{"compound": "GaAlN2", "space_group": "P4/mmm, #123", "system": "-1% biaxial strain in the (100) plane", "method": "DFT (r2SCAN)", "c-axis lattice parameter [Å]": 4.098, "crystal density [g/cm3]": 5.948, "mean nearest-neighbour distance [Å]": 2.049, "shortest center-to-vertex distance in the N coordination polyhedron [Å]": 2.049, "largest N–ligand distance in the first coordination shell [Å]": 2.061, "out-of-plane strain normal to (100) [%]": 0.370}
{"compound": "Ag2ZnGeS3Te", "space_group": "Cm, #8", "method": "DFT (PBEsol)", "VRH shear modulus G [GPa]": 18.84, "Young's modulus (Voigt–Reuss–Hill average) [GPa]": 51.31, "polycrystalline Poisson's ratio ν (Hill average)": 0.362, "longitudinal sound velocity vl (polycrystalline) [km s⁻¹]": 4.057, "polycrystalline shear wave velocity [km s⁻¹]": 1.887, "θD from elastic constants [K]": 223.6}
{"compound": "Ga3BP3Sb", "space_group": "P3m1, #156", "method": "TPSS", "density of electronic states g(E) within roughly 0.2 eV on either side of the Fermi level [states/eV per atom]": 0.137}
{"compound": "Ru", "system": "+1.5% uniaxial strain along [11-20]", "method": "GFN1-xTB (tight binding)", "atomic volume [Å^3/atom]": 14, "experiment": "unstrained Ru (P63/mmc): volume 13.55 Å³/atom (diffraction)"}